HSE06 run on ordered Ta0.5Nb0.5Bi (space group Pmm2) finished: calculated band gap = 0.0 eV
BEEF-vdW run on Pd2MgCu3 (space group P4/mmm) finished: density of states within about 0.2 eV of the Fermi level = 0.325 states/eV per atom
r2SCAN+rVV10 run on strontium orthotitanate (space group Pbam) finished: volume = 14 Å³/atom; vs experiment: Sr2TiO4 (I4/mmm): volume 13.58 Å³/atom (diffraction)
r2SCAN+D3(BJ) run on Mg8Cu2AlZn (space group P422), +0.5% uniaxial strain along [001] finished: density of states within about 0.4 eV of the Fermi level = 0.334 states/eV per atom
r2SCAN+SOC run on Sr4SnTe5 (space group I4/mmm), +1.5% uniaxial strain along [001], other dimensions held finished: calculated band gap = 0.9 eV
WC run on half-Heusler ScNiSb (space group F-43m) finished: volume = 18 Å³/atom
WC run on Ca3Ag2Al (space group Cmmm) finished: formation energy = -0.3 eV/atom
HSE06 run on FeSi-type cobalt monosilicide, +1.5% uniaxial strain along [111] finished: calculated band gap = 0.0 eV
r2SCAN-L run on rock-salt ScSe (space group Fm-3m) finished: density of states within about 0.2 eV of the Fermi level = 0.645 states/eV per atom, mean Fermi velocity = 6.217 10⁵ m/s
WC run on PdAg5 (space group P2/m) finished: density of states within about 0.4 eV of the Fermi level = 0.277 states/eV per atom
PBEsol run on ZrIr2In (space group I4/mmm) finished: lowest optical phonon at the zone centre (negative if imaginary) = 127.5 cm⁻¹, resistivity from phonons at 300 K (in the basal plane) = 32.52 μΩ cm, resistivity from phonons at 300 K (along c) = 3.365 μΩ cm, electron-phonon coupling constant λ = 0.182, electrons' mean free path at 300 K = 18.94 nm
HSE06+D3(BJ) run on copper monosulfide (space group Pmmn) finished: lowest optical phonon at the zone centre (negative if imaginary) = 140.8 cm⁻¹